Computed values

We ran vdW-DF-cx on ordered PtS0.5Se1.5 in P2/m, No. 10 and found that its near-Fermi-level density of states (DOS, window half-width ≈ 0.4 eV) is 0.207 states/eV per atom and its energy relative to the ordered P21/m structure is 2.381 meV/atom. We ran PBE+U on F5In2Ni in Cmcm, No. 63 and found that its largest single-site spin moment (m_max) is 1.830 μB. When Li8GeO6 in P63cm is calculated with PET-OMat-S (machine-learned potential), the V/N is 10 Å^3/atom. When Li8GeO6 (P63cm) is measured, the volume is 9.37 Å³/atom (diffraction). When Al4SSeTe2 in P3m1, No. 156 (-3% isotropic strain within the (0001) plane) is calculated with PBE+D3(BJ), the theoretical minimum vertical band gap is 1.317 eV. When CoCuLa2Sb4 in P-4m2, No. 115 (+1.5% isotropic strain within the (001) plane) is calculated with r2SCAN+rVV10, the near-Fermi-level density of states (DOS, window half-width ≈ 0.2 eV) is 0.421 states/eV per atom and the spin polarisation near the Fermi level is -21.90 %. We ran PBEsol on Ge4Ni3Pd in Pm, No. 6 and found that its lattice parameter along the a axis is 5.425 Å, its lattice parameter b is 3.470 Å, its lattice parameter c is 5.875 Å, its calculated density is 8.604 g/cm³, its mean nearest-neighbor separation is 2.363 Å and its β (conventional cell) is 90.22 degrees. We ran SCAN on Br3CuLi2 in P-3m1, No. 164 and found that its theoretical bandgap is 2.7 eV. We ran r2SCAN on ReSiY in P4/nmm, No. 129 (lattice fixed to that of YMnSi) and found that its near-Fermi-level density of states (DOS, window half-width ≈ 0.2 eV) is 0.738 states/eV per atom.